| Crystal | Symmetry | Case | experiment | Functional | Remark | Result |
|---|---|---|---|---|---|---|
| In2CuPdAu2 | C2 | - | - | PBEsol | - | cell volume per atom 17.4 Å³ per atom |
| Ga4Pd3Y | P4/mmm | - | - | r2SCAN+SOC | - | N(E) within ~0.2 eV of EF 0.459 states/eV per atom |
| FeRh2In | R-3m | - | - | mBEEF | not the ground state | N(E) within ~0.4 eV of EF 0.642 states/eV per atom; largest local spin magnetic moment μ_spin 3.490 μB |
| Pt4Ti3 | I4/mmm | ε_[100] = +0.8%, uniaxial | - | r2SCAN | - | cell volume per atom 15.9 Å³ per atom |
| Ga3BN2P2 | P-4m2 | - | - | HSE06 | - | calculated lowest direct bandgap 1.083 eV |
| MgCaSb | I4/mmm | - | - | TM | - | formation energy -0.77 eV/atom |
| half-Heusler PtHfGe | - | +3.6% strain along the [001] axis, no transverse cell relaxation | - | optB88-vdW | - | calculated Eg 0.62 eV |
| Ba3MgO | Pm-3m | - | - | BLYP | - | lowest Γ-point phonon frequency excluding acoustic modes (imaginary reported as negative) 54.58 1/cm |
| wurtzite CdS | P63mc | +2% uniaxial strain along [11-20] | - | r2SCAN | - | E_strained − E_unstrained 1.375 meV/atom; uniaxial stress σ (positive in tension) 0.935 GPa |
| PtCo3Ru2V2 | Fmmm | - | - | AM05 | doubtful: it includes the strain energy of another functional's geometry | mixing enthalpy with respect to P4/mmm VRuPt2 and P4/mmm VRuCo2 8.777 meV/atom |
| L12 Ir3Ti | - | under biaxial strain of +2% in the (111) plane | unstrained Ir3Ti (AuCu3 type, Pm-3m): a = 3.85 Å | r2SCAN | - | unit-cell parameter a 3.891 angstrom; theoretical density 17.62 g cm⁻³; average distance from each atom to its closest neighbor 2.724 angstrom; shortest bond length from Ir to its first coordination sphere 2.724 angstrom; distance from Ir to its farthest first-shell neighbor 2.777 angstrom; out-of-plane strain ε⊥ for the (111) orientation -0.936 % |
| TeO3 | R-3c | under biaxial strain of -1.6% in the (10-10) plane | unstrained TeO3 (R-3c): volume 11.35 Å³/atom (diffraction) | rMS-RPBEl | - | cell volume per atom 11.9 Å³ per atom |
| InKCs2BrCl3 | Pm | - | - | PBEsol | - | formation energy -1.66 eV/atom |
| YCuSnSe2S | Cc | +2.4% biaxial strain in the (100) plane, other dimensions held | - | r2SCAN | - | lowest Γ-point phonon frequency excluding acoustic modes (imaginary reported as negative) 47.03 1/cm; ε∞ (isotropic average) 8.370; mean long-wavelength refractive index 2.893 |
| Ca2HgNBi | P4/mmm | - | - | r2SCAN | - | bulk modulus B0 63 GPa |
| ordered HgGe0.5Si0.5As2 | I-42m | constrained to the Cd2GeSiAs4 lattice | - | PBEsol | - | N(E) within ~0.2 eV of EF 0.216 states/eV per atom |